Static dielectric constant, by material and method

chalcopyrite LiInTe2. Calculations give 10.03 with PBEsol, 9.027 with r²SCAN+D3(BJ) and 9.08 with r2SCAN. Experiment gives 7.9 (tetragonal).

KTA (KTiO(AsO4)). Calculations give 20.7 with PBEsol, 19.2 with PBE and 20.2 with LDA. Measurements give 18.

rock-salt CaSe (Fm-3m). Calculations give 11.05 with r2SCAN, 11 with HSE06 and 11.97 with PBEsol. Experiment gives 7.8.

K2Mo3O10 (C2/c). Calculations give 9.73 with PBEsol, 8.58 with LDA and 8.51 with r2SCAN. In the lab it is 5.6 (ceramic, microwave frequency, sintered at 520 °C).

Sr3NiTa2O9 (P-3m1). Calculations give 36.9 with r²SCAN+U and HSE06. In the lab it is 23 (perovskite, ceramic, microwave, 7 GHz).

Sr2MnSi2O7 melilite. Calculations give 8.8 with r²SCAN+U and HSE06. Experiment gives 8.8 (polycrystal, microwave measurement).

HfSSe (P-3m1). Calculations give 36.57 with PBE+D3(BJ). In the lab it is 37 (CdI2 type, in the basal plane, 298 K, infrared reflectance).

orthorhombic CsPbBr3 (Pnma). Calculations give 18.7 with PBEsol, 31.7 with PBE0 and 31 with HSE06. Measurements give 20.5 (MHz dielectric measurement).

BaZrGe3O9 (P-6c2). Calculations give 10.4 with r2SCAN. In the lab it is 9.45 (polycrystal, microwave resonance).

Gd2CuO4 (I4/mmm). Calculations give 19.3 with r²SCAN+rVV10, with PBEsol+U's ε∞, 19.4 with r²SCAN+D3, with PBEsol+U's ε∞ and 18.3 with r²SCAN+U, with HSE06's ε∞. Experiment gives 13.5 (single crystal, in the basal plane, 300 K, infrared reflectance).

Bi2O2Se (I4/mmm). Calculations give 117 with LDA, 237 with r²SCAN+rVV10 and 142 with PBEsol. In the lab it is 150 (along c) and 510 (in the basal plane, oscillator fit to far-infrared reflectivity).

aragonite-type LaBO3. Calculations give 14.6 with HSE06, 14.1 with r2SCAN and 13.4 with r²SCAN+rVV10. In the lab it is 12.5 (ceramic, microwave frequency, sintered at about 1200 C) and 11.8 (ceramic, at about 15 GHz, sintered at 1300 C).

rhombohedral LaAlO3 (R-3c). Calculations give 25.26 with LDA, 26.89 with r2SCAN and 26.72 with PBEsol. In the lab it is 23 (perovskite, ceramic, at microwave frequency), 24 (single crystal, 300 K, at 10 GHz), 23.4 (single crystal, microwave) and 23.7 (rhombohedral, polycrystal, orientational average, capacitance).

CoMoTeO6 (P21212). Calculations give 14.5 with r²SCAN+U+rVV10 and HSE06. Measurements give 10.07 (polycrystal, kHz capacitance).

sellaite (MgF2). Calculations give 5.432 with PBE, 5.103 with r2SCAN and 5.3 with HSE06. Measurements give 5.165 (tetragonal, at 32.9 GHz).

gypsum (CaSO4·2H2O). Calculations give 6.53 with r²SCAN and r²SCAN+rVV10. Experiment gives 10.3 (298 K, component eps33).